Ga$_2$In$_2$NSb$_3$ [No. 160]
functional: r2SCAN
volume per atom: 27.6 Å³ per atom

CuPt-ordered Ga$_{0.5}$Al$_{0.5}$As
functional: SevenNet-l3i5 (machine-learned potential)
remark: without LO-TO splitting
highest phonon wavenumber at q = 0 (without LO–TO splitting): 332 cm-1

2H-SnS2 [P-3m1]
functional: MACE-MPA-0+D3(BJ) (machine-learned potential)
remark: without LO-TO splitting
highest phonon wavenumber at q = 0 (without LO–TO splitting): 320 cm-1
observed: highest zone-centre phonon = 339 cm⁻¹ (single crystal, room-temperature far-infrared reflectivity)

HfGeO$_4$ (hafnium germanate) [No. 11]
functional: PBE
average distance from the Ge site to its 4 nearest neighbors: 1.849 Å

HfTa2WC4 [R3m]
functional: PBEsol
E$_f$: -0.59 eV per atom

ordered Hg$_{0.5}$Zn$_{0.5}$S [No. 160], (0001) biaxial strain, ε = +1%
functional: Stillinger-Weber (force field)
total energy per atom referenced to zero strain: 1.883 meV per atom
mean in-plane stress σ$_∥$ (positive = tensile): 1.312 GPa

N$_3$NbTa$_2$ [No. 189], [0001] axis strained uniaxially by +1%
functional: PBEsol
⟨ε$_⊥$⟩: -0.213 %

rutile titanium(IV) oxide, (110) biaxial strain, ε = +3%
functional: PBEsol
volume per atom: 10.9 Å³ per atom
observed: unstrained TiO2 (P42/mnm): volume = 10.41 Å³/atom (diffraction)

Al$_4$CuNi$_3$ [No. 123]
functional: AM05
remark: doubtful: it includes the strain energy of another functional's geometry
E$_f$: -0.55 eV per atom

GaInO$_3$ [No. 148], (0001) biaxial strain, ε = +2%
functional: HSE06@PBE
calculated bandgap energy: 2.68 eV
observed: unstrained GaInO3 (β-Ga2O3 type, C2/m): band gap = 3.3 eV (approximate)

Hf3TiB4 [Cmmm]
functional: r2SCAN
volume per atom: 13.4 Å³ per atom

Pb3Hg3S2Se4 [P4mm]
functional: PET-MAD-S 1.6 (machine-learned potential)
E$_f$: -0.37 eV per atom

ordered Cd$_{0.5}$Hg$_{0.5}$ [No. 187]
functional: PBEsol
density: 11.72 g cm⁻³
average nearest-neighbor distance ⟨d$_{NN}$⟩: 2.994 Å
unit-cell parameter a: 3.346 Å
unit-cell parameter c: 4.574 Å
average distance from the Hg site to its 12 nearest neighbors: 3.170 Å

ordered Hf$_{0.5}$Zr$_{0.5}$O$_2$ [No. 115], (001) biaxial strain, ε = +3.6%
functional: PBE
volume per atom: 12.1 Å³ per atom

FeSi [Pm-3m]
functional: PBEsol
volume per atom: 10.2 Å³ per atom

ordered Hf$_{0.5}$Zr$_{0.5}$TaO$_4$ [No. 6]
functional: PBEsol
electronic density of states near the Fermi level (within about 0.4 eV): 0.395 states/eV per atom

Ge$_4$Si$_7$Sn$_3$ [No. 8]
functional: optB88-vdW
longitudinal wave velocity of the polycrystalline aggregate: 5.495 km/s
aggregate shear-wave velocity V$_S$: 3.371 km/s
θ$_D$^el: 381.1 K

TiZr2S6, sheet
functional: PBEsol
unit-cell parameter a: 3.554 Å
length of lattice vector b: 18.43 Å
average nearest-neighbor distance ⟨d$_{NN}$⟩: 2.471 Å
distance between the outermost atomic planes: 2.966 Å
shortest S–neighbor distance in the first coordination shell: 2.414 Å
longest S–neighbour distance in the first coordination sphere: 2.569 Å

cubic strontium titanium trioxide, (001) biaxial strain, ε = +2%
functional: LDA
total energy per atom referenced to zero strain: 11.08 meV per atom
mean in-plane stress σ$_∥$ (positive = tensile): 7.715 GPa

GaO$_3$Sc [No. 148], R-3 ordered phase, 38% dissimilar pairs
functional: r2SCAN
calculated bandgap energy: 4.91 eV

ordered Ba$_{0.5}$Ca$_{0.5}$NbO$_3$ [No. 123]
functional: WC
E$_f$: -3.10 eV per atom

zinc-blende mercury(II) telluride
functional: SevenNet-0+D3(BJ) (machine-learned potential)
bulk modulus B: 39 GPa
observed: bulk modulus = 42.3 GPa

ordered Ge$_{0.25}$Si$_{0.75}$ [No. 115]
functional: PBEsol
modulus of rigidity (Hill average): 59.32 GPa
E$_{VRH}$: 145.2 GPa
stiffness matrix element C11: 175.0 GPa
stiffness matrix element C12: 30.75 GPa
stiffness matrix element C13: 57.68 GPa

AlIn$_2$N$_3$ [No. 36], (100) biaxial strain, ε = +0.75%
functional: PBEsol+D3
electron effective mass m*: 0.11 m₀

SiS2-type beryllium diiodide, ε = +1.6% along [001], all other strain components zero
functional: PBE+D3(BJ)
remark: doubtful: a control may not isolate what it is meant to, or may not be quite as described
average nearest-neighbor distance ⟨d$_{NN}$⟩: 2.422 Å
shortest I–neighbor distance in the first coordination shell: 2.422 Å
longest I–neighbour distance in the first coordination sphere: 2.422 Å

LiGaSSe [P3m1]
functional: PBE+D3(BJ)
volume per atom: 21.0 Å³ per atom

ordered In$_{0.5}$Ga$_{2.5}$N$_2$As [No. 8], [010] axis strained uniaxially by +3%
functional: PBEsol
remark: doubtful
electronic density of states near the Fermi level (within about 0.4 eV): 0.030 states/eV per atom

ThAs2 [P4/nmm]
functional: PET-OMat-S (machine-learned potential)
volume per atom: 24.3 Å³ per atom
observed: volume = 23.86 Å³/atom (diffraction)

Al$_{12}$W [No. 204]
functional: PBE
unit-cell parameter a: 7.585 Å
density: 3.863 g cm⁻³
average nearest-neighbor distance ⟨d$_{NN}$⟩: 2.736 Å
observed: a = 7.58 Å (Al12W type), density = 3.88 g/cm³ (cubic)

WO3 [Pm-3m], +1.5% uniaxial strain along [111]
functional: PBE
volume per atom: 14.0 Å³ per atom
observed: unstrained WO3 (P21/c): volume = 13.24 Å³/atom (diffraction)

ordered WS$_{1.5}$Se$_{0.5}$ [No. 25]
functional: PBE+D3(BJ)
total energy with respect to the Pmn21-ordered phase: 0.810 meV per atom

Co$_3$NiSi$_8$ [No. 65], (001) biaxial strain, ε = +0.8%
functional: PBEsol
unit-cell parameter a: 7.579 Å
length of lattice vector b: 10.74 Å
unit-cell parameter c: 3.740 Å
density: 5.020 g cm⁻³
average nearest-neighbor distance ⟨d$_{NN}$⟩: 2.303 Å
shortest Ni–neighbor distance in the first coordination shell: 2.325 Å